Computed values

* spinel ZnGa₂O₄: revM06 calculated largest energy gap near the Fermi level 6.570 eV, calculated gap between the highest occupied and lowest unoccupied levels 6.570 eV
* HfZrSnSe₆, point defect Pt(Zr) in a sheet, 1 in 4: HSE06 calculated largest energy gap near the Fermi level 0.984 eV, calculated gap between the highest occupied and lowest unoccupied levels 0.984 eV
* NaHgPO₄ (#63), point defect As(O) (site 2 of 2), 1 in 16: r²SCAN calculated largest energy gap near the Fermi level 1.222 eV, calculated gap between the highest occupied and lowest unoccupied levels 1.222 eV
* MgZnSSe (#8), point defect Cu(Zn) (next to 1 S and 3 Se), 1 in 8: r²SCAN+D3(BJ) calculated largest energy gap near the Fermi level 1.945 eV, calculated gap between the highest occupied and lowest unoccupied levels 0.000 eV
* Al₄As₃Sb (#121): HSE06 calculated largest energy gap near the Fermi level 1.792 eV, calculated gap between the highest occupied and lowest unoccupied levels 1.792 eV
* MgZnO₂ (#10), neutral point defect V(O) (next to 5 Mg and 1 Zn), 32-atom cell: PBEsol calculated largest energy gap near the Fermi level 1.237 eV, calculated gap between the highest occupied and lowest unoccupied levels 1.237 eV; vs measured: MgZnO2 (alloy, P63mc): band gap = 4.5 eV (film)
* LiTl₂SbCl₆ (#12), point defect Ge(Sb), 1 in 4: HSE06+SOC calculated largest energy gap near the Fermi level 1.765 eV, calculated gap between the highest occupied and lowest unoccupied levels 0.982 eV, total spin magnetic moment of the cell 1 μB, largest local magnetic moment (spin contribution) 0.296 μB, largest single-atom μ_orb (magnitude) 0.001 μB
* NaBa₃SbO₆ (#167), neutral point defect V(Na), 44-atom cell: HSE06 calculated largest energy gap near the Fermi level 4.464 eV, calculated gap between the highest occupied and lowest unoccupied levels 0.000 eV, total spin magnetic moment of the cell 1 μB, largest local magnetic moment (spin contribution) 0.103 μB
* stannite Cu2HgSiTe4 (I-42m), Ru substituting for Si, 1 in 5: B3LYP calculated largest energy gap near the Fermi level 1.370 eV, calculated gap between the highest occupied and lowest unoccupied levels 1.370 eV
* O1-NiO₂, point defect Cd(Ni), 16.7% Cd: GW (G₀W₀@r²SCAN) calculated largest energy gap near the Fermi level 0.760 eV, calculated gap between the highest occupied and lowest unoccupied levels 0.760 eV
* β-FeSO₄, point defect Ga(Fe), 1 in 8: PBEsol0 (remark: doubtful) calculated largest energy gap near the Fermi level 2.173 eV
* Pt₃NiO₈, neutral point defect V(O) (next to 1 Ni and 2 Pt) in a sheet, 36-atom cell: PBEsol calculated largest energy gap near the Fermi level 0.507 eV, calculated gap between the highest occupied and lowest unoccupied levels 0.507 eV
* beta-CuCNS (#186), point defect Nb(Cu), 1 in 8: r²SCAN+D3(BJ) calculated largest energy gap near the Fermi level 0.775 eV, calculated gap between the highest occupied and lowest unoccupied levels 0.443 eV; vs measured: undoped CuCNS (P63mc): band gap = 3.6 eV
* Cs₂KMoF₆ (#225), point defect Ra(Cs), 1 in 6: HSE06 (remark: doubtful: the cell's symmetry or starting geometry may have kept it from a lower structure) calculated largest energy gap near the Fermi level 2.498 eV, calculated gap between the highest occupied and lowest unoccupied levels 0.000 eV
* Y2LuAlO6 (R-3): r²SCAN+D3(BJ)-ATM calculated largest energy gap near the Fermi level 4.741 eV, calculated gap between the highest occupied and lowest unoccupied levels 4.741 eV
* Y2SSeH2 (P-3m1), neutral S-on-Se antisite, 54-atom cell: HSE06 calculated largest energy gap near the Fermi level 2.805 eV, calculated gap between the highest occupied and lowest unoccupied levels 2.805 eV